Task: estimate the PBEsol result for AgCl₃K in #167 (initial space group R3c).
Answer: volume 24.8 Å³/atom

Q: What does optB88-vdW give for AsBiN₂Sr₆ in #225 (remark: doubtful: the gap is so narrow that the bands may be inverted)?
A: The mean electron mass is 0.18 m_e.

Q: What does sX-LDA give for P₃Sr in #12 (pressure: 3 GPa)?
A: The calculated band gap is 0.00 eV.

Q: What does PBEsol give for AlHO₅Te in #15?
A: The energy of formation is -1.56 eV/atom.

Q: What does TM give for Ca2MgPt4Ge3 in P-4m2 (-3% biaxial strain in the (110) plane)?
A: The density of states within about 0.2 eV of the Fermi level is 0.457 states/eV per atom.

Task: estimate the PBEsol result for CuGaSiSe4 in Ama2.
Answer: volume 22.6 Å³/atom

In experiments on unstrained V2O5 (Pmmn), the smallest direct gap is 2.3 eV (powder, diffuse reflectance).
Q: What does rSCAN give for α-vanadium pentoxide ([001], [010] shear strain component = +3%)?
A: The calculated smallest direct gap is 2.257 eV.

Task: estimate the r2SCAN result for Cu2HgSnS4 in Fmm2.
Answer: volume 21.3 Å³/atom

Q: What does MGGAC give for BiI₆InRb₂ in #225?
A: The median energy of the optical transitions is 2.547 eV.

Q: What does PBEsol give for VMo2O8 in C2/m (on the lattice of TaMo2O8)?
A: The mean distance to the nearest neighbour is 1.797 Å and the mean distance from the V site to its 6 nearest neighbours is 1.916 Å.

Task: estimate the r²SCAN+D3(BJ) result for C₉H₅N in #2 ((010) biaxial strain, ε = +3%).
Answer: energy relative to the unstrained cell 2.265 meV/atom and mean in-plane stress, positive in tension 1.054 GPa

Q: What does MGGAC give for Cs2MgCdAg2S4 in C222 (remark: doubtful)?
A: The hole mass (harmonic mean over directions) is 1.069 m_e.

Task: estimate the r2SCAN result for CMo₂N₄Ta₃ in #156.
Answer: bulk modulus 357 GPa

Q: What does PBEsol give for Al₂PbRb₂Sn in #99 ([110], [001] shear strain component = +2.25%) (remark: doubtful)?
A: The density of states within about 0.2 eV of the Fermi level is 0.177 states/eV per atom.

Q: What does PBEsol give for ordered Ge₂.₅Si₂.₅C in #8 (+2.4% [010] uniaxial strain)?
A: The volume is 17.7 Å³/atom.

Task: estimate the r²SCAN+rVV10 result for Y4PbPTe2 in Imma.
Answer: density of states within about 0.4 eV of the Fermi level 0.264 states/eV per atom